When Th2Ag [I4/mcm, No. 140] is calculated with DFT (r2SCAN), the calculated density is 11.29 g cm⁻³, the mean NN distance is 3.116 Å, the cell parameter a is 7.626 Å, the c is 5.785 Å and the Ag-site bond length averaged over the 10 nearest neighbours is 3.160 Å. In the lab, it shows a = 7.56, c = 5.84 Å (CuAl2 type).

When La2Ag2Hf3O10 [I4/mmm, No. 139] is calculated with DFT (LDA), the calculated density is 8.586 g cm⁻³, the mean NN distance is 2.070 Å, the cell parameter a is 3.960 Å, the c is 29.32 Å and the mean first-shell distance at the Hf site is 2.014 Å.

When HfZrO4 [I41/a] is calculated with DFT (PBE), the calculated density is 8.102 g cm⁻³, the mean NN distance is 2.061 Å, the cell parameter a is 5.098 Å, the c is 10.53 Å and the d_min(Zr–any atom) is 2.081 Å.

We ran DFT (PBE) on Au6InSn [P4/mmm, No. 123] and found that its calculated density is 15.14 g cm⁻³, its mean NN distance is 3.000 Å, its cell parameter a is 4.264 Å, its c is 8.541 Å and its Au-site bond length averaged over the 12 nearest neighbours is 3.016 Å.

We ran DFT (PBEsol) on GaBO2S [Ima2, No. 46] and found that its calculated density is 3.598 g cm⁻³, its mean NN distance is 1.668 Å, its cell parameter a is 4.783 Å, its b lattice parameter is 9.015 Å, its c is 6.191 Å and its S-site bond length averaged over the 2 nearest neighbours is 2.327 Å.

We ran DFT (PBE) on LiV2O4 [P2/m] and found that its calculated density is 3.965 g cm⁻³, its mean NN distance is 1.995 Å, its cell parameter a is 4.989 Å, its b lattice parameter is 2.900 Å, its c is 5.288 Å and its β angle of the conventional unit cell is 108.9 degrees.

We ran DFT (PBEsol) on BaZrPb6 [P4/mmm, No. 123] and found that its calculated density is 10.56 g cm⁻³, its mean NN distance is 3.335 Å, its cell parameter a is 4.999 Å, its c is 9.263 Å and its Pb-site bond length averaged over the 12 nearest neighbours is 3.452 Å.

We ran DFT (r2SCAN) on V4FeS8 [F-43m] and found that its calculated density is 3.695 g cm⁻³, its mean NN distance is 2.301 Å, its cell parameter a is 9.753 Å and its Fe-site bond length averaged over the 4 nearest neighbours is 2.275 Å.

We ran PBE+D3(BJ) on TiCl4 (titanium(IV) chloride) [P2/c, No. 13] and found that its calculated density is 2.540 g cm⁻³, its mean NN distance is 2.256 Å, its cell parameter a is 6.107 Å, its b lattice parameter is 7.216 Å, its c is 5.911 Å and its β angle of the conventional unit cell is 107.8 degrees. In experiments on TiCl4 (monoclinic, P21/c), the density is 2.11 g/cm³ (X-ray diffraction).

We ran DFT (PBEsol) on WC-type tantalum nitride and found that its calculated density is 15.19 g cm⁻³, its mean NN distance is 2.218 Å, its cell parameter a is 2.926 Å, its c is 2.873 Å and its d_min(Ta–any atom) is 2.218 Å. When it is measured, a = 2.925, c = 2.876 Å (δ, WC type, N-deficient, TaN0.80-TaN0.90). When TaN (phase not stated) is measured, the density is 14.4 g/cm³.

When LaYSc2O6 [I-42m, No. 121] is calculated with DFT (PBEsol), the calculated density is 5.471 g cm⁻³, the mean NN distance is 2.117 Å, the cell parameter a is 5.597 Å, the c is 8.017 Å and the Sc-site bond length averaged over the 6 nearest neighbours is 2.057 Å.

When CsAlO2 [Fd-3m] is calculated with DFT (PBE), the calculated density is 4.611 g cm⁻³, the mean NN distance is 2.183 Å, the cell parameter a is 8.207 Å and the Cs-site bond length averaged over the 20 nearest neighbours is 3.463 Å. When it is measured, a = 8.098 Å (diffraction).

When bcc iron is calculated with DFT (r2SCAN), the calculated density is 7.783 g cm⁻³, the mean NN distance is 2.492 Å, the cell parameter a is 2.878 Å and the Fe-site bond length averaged over the 8 nearest neighbours is 2.492 Å. Experimentally, it has a density of 7.86 g/cm³ (α (bcc)) and a = 2.866 Å (bcc, polycrystal, 298 K, high-purity vacuum-melted iron).

We ran DFT (PBE) on YSc6GaN8 [C2/m, No. 12] and found that its calculated density is 4.756 g cm⁻³, its mean NN distance is 2.200 Å, its cell parameter a is 10.20 Å, its b lattice parameter is 4.582 Å, its c is 8.993 Å and its β angle of the conventional unit cell is 116.2 degrees.

When HfZrSe4 [P-4m2] is calculated with DFT (PBE), the calculated density is 6.735 g cm⁻³, the mean NN distance is 2.686 Å, the cell parameter a is 4.629 Å, the c is 6.737 Å and the Se-site bond length averaged over the 2 nearest neighbours is 2.686 Å.

When GaSnTe2 [P4/mmm, No. 123] is calculated with DFT (r2SCAN), the calculated density is 6.359 g cm⁻³, the mean NN distance is 3.069 Å, the cell parameter a is 4.344 Å, the c is 6.137 Å and the Ga-site bond length averaged over the 6 nearest neighbours is 3.071 Å.